Calculated properties

## Sr2ZrSnO6 (P4/m), -0.5% biaxial strain in the (110) plane
HSE06@PBE results
calculated Eg^dir: 5.764 eV

## thallium gallium diselenide (P-6m2, No. 187)
LAK results
calculated Eg^dir: 0.411 eV

## ordered MgS0.75Te0.25 (P3m1, No. 156)
HSE06 hybrid DFT results
calculated Eg^dir: 1.839 eV

## GeSi2 (C2/m)
GW (G0W0@PBE) results
calculated Eg^dir: 1.557 eV

## ordered Sn0.125Si0.875 (Cm, No. 8), +3% [100] uniaxial strain
PW91 results
remark: doubtful: the gap is so narrow that the bands may be crossed or inverted
calculated Eg^dir: 0.252 eV

## ordered In0.75Ga0.25Se0.75S0.25 (P3m1, No. 156), under biaxial strain of -1% in the (0001) plane
PBE+D3(BJ) results
calculated Eg^dir: 0.621 eV

## cubic cadmium peroxide (Pa-3, No. 205)
HSE06@PBE results
calculated Eg^dir: 3.084 eV

## cubic perovskite cesium cadmium fluoride (Pm-3m, No. 221)
HSE06 hybrid DFT results
calculated Eg^dir: 6.518 eV

## ordered GeS0.5Se0.5 (Pmn2_1, No. 31), -0.5% [100] uniaxial strain
GW (G0W0@PBE) results
calculated Eg^dir: 1.416 eV
experiment: unstrained GeS0.5Se0.5 (alloy, Pnma): smallest direct gap = 1.38 eV (polarised absorption and photoreflectance)

## AlB2N2P (P3m1)
DFT (PBE) results
calculated Eg^dir: 1.264 eV

## 4H-silicon carbide, under biaxial strain of +0.5% in the (0001) plane
DFT-LDA results
calculated Eg^dir: 3.343 eV
experiment: unstrained SiC (cubic, F-43m): smallest direct gap = 6.0 eV (300 K)

## AlN, sheet
DFT (PBE) results
calculated Eg^dir: 3.619 eV

## tin(II) bromide (Pnma, No. 62), under biaxial strain of -3.6% in the (001) plane
rev-vdW-DF2 results
calculated Eg^dir: 2.300 eV
experiment: unstrained SnBr2 (Pnma): band gap = 3.5 eV (single crystal, 300 K, optical absorption)

## alpha-sodium disulfide
HSE06 hybrid DFT results
calculated Eg^dir: 2.899 eV

## ordered GaP0.25As0.25Sb0.5 (Cm, No. 8)
HSE06@PBE results
calculated Eg^dir: 0.893 eV

## AuBiCl4 (gold bismuth chloride) (Cmmm, No. 65)
GW (G0W0@PBE) results
calculated Eg^dir: 1.860 eV

## zinc-blende ZnO
GW (G0W0@PBE) results
calculated Eg^dir: 1.741 eV
experiment: band gap = 3.27 eV (zinc blende)

## lithium bismuthate (R3c, No. 161)
GW (G0W0@PBE) results
calculated Eg^dir: 1.760 eV
experiment: LiBiO3 (Pccn): optical gap = 1.8 eV (diffuse reflectance)

## Pb2ZrTiO6 (Amm2)
B3LYP results
calculated Eg^dir: 3.876 eV

## cubic magnesium germanide
DFT-LDA results
remark: doubtful: the gap is so narrow that the bands may be crossed or inverted
calculated Eg^dir: 1.166 eV
experiment: smallest direct gap = 1.6 eV (fluorite, Γ15 to Γ1 transition, from optical spectra)

## Ag3PS4 (Pmn21)
DFT-LDA results
calculated Eg^dir: 1.125 eV
experiment: band gap = 2.43 eV (powder, diffuse reflectance)

## YSc4N5 (yttrium scandium nitride) (C2/m, No. 12)
r2SCANh results
calculated Eg^dir: 1.802 eV

## Ca5CdO6 (Cm), +0.75% uniaxial strain along [100]
DFT-LDA results
calculated Eg^dir: 2.373 eV

## dipotassium sodium hexafluoroaluminate (Fm-3m, No. 225)
revPBE+D3(BJ) results
calculated Eg^dir: 7.227 eV

## InAlN2 (P3m1)
GW (G0W0@PBE) results
calculated Eg^dir: 1.709 eV
experiment: Al0.5In0.5N (alloy, wurtzite, P63mc): optical gap = 2.56 eV (film, sputtered on sapphire, degenerate n-type 10^20-10^21 cm-3, Burstein-Moss shifted)

## ordered ZnS0.75Te0.25 (Cm, No. 8), under 8 GPa pressure
GLLB-SC results
calculated Eg^dir: 1.926 eV

## AuBiSn2O6 (Pmm2)
PBE+D3(BJ) results
calculated Eg^dir: 0.702 eV

## cubic SrF2 (Fm-3m), -2% biaxial strain in the (110) plane
DFT-LDA results
calculated Eg^dir: 7.052 eV

## BaPbZr2O6 (barium lead zirconium oxide) (Amm2, No. 38)
DFT (PBE) results
calculated Eg^dir: 3.832 eV

## 3R-MoSSe (R3m), at 1 GPa
DFT-LDA results
calculated Eg^dir: 1.756 eV

## ordered Ba0.5Sr0.5HfO3 (P4/mmm, No. 123), (110) in-plane biaxial strain of +3%, no out-of-plane cell relaxation
HSE06@PBE results
calculated Eg^dir: 5.437 eV

## silver sulfide (Cmcm, No. 63), under biaxial strain of -1.5% in the (001) plane
HSE06 hybrid DFT results
calculated Eg^dir: 2.265 eV
experiment: unstrained Ag2S (P21/c): band gap = 1.14 eV